Calculated properties

| Formula | Symmetry | System | experiment | Method | Volume per atom [Å³/atom] |
|---|---|---|---|---|---|
| SnKSeS2 | P1 | - | - | r2SCAN | 29.5 |
| Sn2Ag2Ni | P-6m2 | - | - | r2SCAN | 19.1 |
| AlB4N5 | Imm2 | at p = 12 GPa | - | r2SCAN | 6.5 |
| chalcopyrite AlCuTe2 | - | -0.8% biaxial strain parallel to (001) | - | optB86b-vdW+U | 27.5 |
| OsCs2O2Br4 | C2/m | - | - | WC | 32.3 |
| SiC | Imm2 | -1.6% biaxial strain parallel to (100) | unstrained SiC (R3m): volume 10.35 Å³/atom (diffraction) | r2SCAN | 10.6 |
| SnSi4C | Imm2 | - | - | r²SCAN+SOC | 18.5 |
| chalcopyrite GaAgS2 | I-42d | - | volume 21.15 Å³/atom (diffraction) | LDA | 20.5 |
| IrLiRb2I6 | P-3m1 | at p = 4 GPa | - | LDA | 29.3 |
| HfWO5 | Amm2 | - | - | PBEsol | 14.0 |
| Al3NiAg2 | P4/mmm | - | - | PBEsol | 14.5 |
| AlGa3AsP3 | Pm | - | - | HSE06 | 21.0 |